According to HSE06+D3, HfSn2Se6 (R-3) (-2% biaxial strain in the (0001) plane) has a theoretical direct band gap of 1.396 eV, an energy relative to the unstrained structure of 8.912 meV atom⁻¹ and a half-trace of the in-plane stress tensor (compression negative) of -2.695 GPa. At the hybrid DFT (HSE06) level, Cs3BiAs6Se12 (P-3) shows a theoretical direct band gap of 2.490 eV and a directional harmonic mean hole mass ⟨1/mh*⟩⁻¹ of 2.116 m₀. According to HSE12s, Pb2Cd2SnSe5 (P-1) (at 2 GPa) has a theoretical direct band gap of 1.376 eV. At the DFT (r2SCAN) level, BaAg₂SiO₃Se (Cmm2, orthorhombic) (under biaxial strain of +1% in the (100) plane) shows a theoretical direct band gap of 0.896 eV. At the DFT (LDA) level, Ba₃GeO₅ (P4̄3m, cubic) shows a theoretical direct band gap of 2.264 eV. At the rVV10 level, CH₆BF₄N₃ (R3m, rhombohedral) (pressure: 3 GPa) shows a theoretical direct band gap of 5.514 eV. As measured, CH6BF4N3 (R3m) at ambient pressure has an optical gap of 6.42 eV (UV transmission cut-off edge). According to DFT-PBEsol, Be3Cd3SeTe5 (P3m1) has a theoretical direct band gap of 0.692 eV. At the DSH level, C₇H₄NiO₂S₇ (C2/c, monoclinic) (pressure: 4 GPa) shows a theoretical direct band gap of 0.835 eV.